rSCAN gives MgNi2Al (space group Fm-3m) a cell volume per atom of 12.5 Å3/atom. vdW-DF3-opt1 predicts that Zr4GaC2S (space group P-6m2) has a N(E) within ~0.2 eV of EF of 0.283 states/eV per atom. HSE06 predicts that Pb3CdSTe3 (space group R3m) has an E_form of -0.46 eV per atom. r²SCAN+rVV10 predicts that Lu2MoO6 (space group I-42m) has a calculated band-gap energy of 3.83 eV. HSE06 predicts that AlInSSe2 (space group Cc) has a calculated band-gap energy of 2.56 eV. PBEsol predicts that Ca3PIBr2 (space group P4/mmm) (remark: without LO-TO splitting) has a maximum zone-center phonon frequency (no LO-TO splitting) of 237 1/cm. r²SCAN+D3(BJ) predicts that SrMgCu2 (space group R3m) (on the lattice of SrMgZn2) has a calculated band-gap energy of 0.00 eV. r²SCAN predicts that D03 triiron silicide (-2.4% uniaxial strain along [001], other dimensions held) has a nearest-neighbor distance averaged over all atoms of 2.416 Å, a min. Si–1NN distance of 2.416 Å and a longest Si–neighbour distance in the first coordination sphere of 2.416 Å. LDA predicts that Al2Ru (space group P4/mmm) has a N(E) within ~0.2 eV of EF of 0.186 states/eV per atom. DD-RSH-CAM predicts that indium phosphate (space group Cmcm) (on the lattice of BiPO4) has a calculated lowest direct band-gap energy E_dir of 4.739 eV. SevenNet-0 (machine-learned potential) gives BaRuNiGe2 (space group I-4m2) (remark: doubtful: it relaxed to a cell whose proportions differ from the given one's by over 8%) a cell volume per atom of 21.2 Å3/atom. LDA gives AgCuF6 (space group P312) a max. atomic spin moment ms of 0.000 μB. r²SCAN gives c-zirconium(IV) nitride (-2% biaxial strain in the (001) plane) (remark: without LO-TO splitting) a maximum zone-center phonon frequency (no LO-TO splitting) of 694 1/cm. HSE06 predicts that Al3P2Sb (space group I-4m2) (+1% biaxial strain in the (001) plane) has a calculated band-gap energy of 1.70 eV. HSE06 gives WC-type tantalum arsenide a cell volume per atom of 17.1 Å3/atom. r²SCAN gives Rb2SrMgSb2 (space group P-4m2) (on the lattice of Rb2CaMgSb2) a nearest-neighbor distance averaged over all atoms of 3.312 Å and a ⟨d⟩ from the Sr site to its 4 NNs of 3.124 Å. HSE06 gives NaGeSb (space group P3m1) a calculated lowest direct band-gap energy E_dir of 0.933 eV. PBEsol gives Mg3ZnO4 (space group C2/m) (-1.5% biaxial strain in the (100) plane) a lowest optical phonon frequency at Γ (imaginary shown as negative) of 158.9 1/cm, an average lattice thermal conductivity at 300 K of 16.52 W/(m K) and a directionally averaged lattice thermal conductivity at 300 K without isotope scattering of 17.31 W/(m K). r²SCAN gives Hf2TaAlC4 (space group Pmmm) a ρ_calc of 11.00 g cm⁻³, a nearest-neighbor distance averaged over all atoms of 2.241 Å, a unit-cell parameter a of 3.211 Å, a unit-cell edge length b of 4.480 Å, a lattice parameter c of 6.432 Å and a ⟨d⟩ from the Ta site to its 6 NNs of 2.240 Å. PET-OMat-S (machine-learned potential) gives TaSb4 (space group C2/c) (on the lattice of VSb4) a lowest optical phonon frequency at Γ (imaginary shown as negative) of 40.53 1/cm. r²SCAN predicts that Sr2Ag4Ga2SnSi (space group C2) has a calculated band-gap energy of 0.00 eV. PBEsol gives rock-salt ZnO (space group Fm-3m) (-0.75% uniaxial strain along [001]) a cell volume per atom of 9.7 Å3/atom. As measured, unstrained ZnO (P63mc) has a volume of 11.80 Å³/atom (diffraction). rev-vdW-DF2 gives Cs2LiGaCl6 (space group Fm-3m) (at 1 GPa) a cell volume per atom of 25.3 Å3/atom. r²SCAN predicts that InGaAlN3 (space group Cm) (+0.8% biaxial strain in the (010) plane) has an energy difference ΔE with respect to the unstrained lattice of 1.776 meV per atom and a mean in-plane stress σ∥ (positive = tensile) of 3.069 GPa.